First-principles data

With HSE06+D3, we obtain for mercury(I) iodide (HgI) (No. 139) (at 1 GPa) a calculated band gap of 2.15 eV. Measurements on HgI (I4/mmm) find a band gap of 2.37 eV (at 300 K, by optical absorption, on a single crystal).

Calculations on Ge2PbSSe2 (No. 44) (at 4 GPa) with AK13 yield an onset of strong absorption (10 per μm) of 1.342 eV, a reflectance at 589 nm of 51.09 %, a refractive index at 589 nm of 5.114, an extinction coefficient at 589 nm of 2.108, a refractive index at 193 nm of 0.847 and an extinction coefficient at 193 nm of 1.867.

With SCAN+rVV10, we obtain for β-Al2TiO5 (Cmcm) a mean electron effective mass of 2.57 m_e.

With r²SCAN, we obtain for Cu3Pt2Ti5 (No. 156) a formation energy of -0.13 eV/atom.

Calculations on IrO6PdSr (No. 149) with PBEsol yield a formation energy of -1.20 eV/atom.

Calculations on MnSi6 (Cmcm) with r²SCAN yield a formation energy of 0.43 eV/atom.

With HSE06+D3, we obtain for ClGaS (No. 38) (+1.5% biaxial strain in the (001) plane, other dimensions held) a calculated smallest direct gap of 4.327 eV, a hole mass (harmonic mean over directions) of 2.032 m_e, an energy relative to the unstrained cell of 1.721 meV/atom and a mean in-plane stress, positive in tension of 0.947 GPa.

Calculations on Ir3NiSi2 (No. 122) with MACE-MPA-0 (machine-learned potential) yield a volume of 14.5 Å³/atom.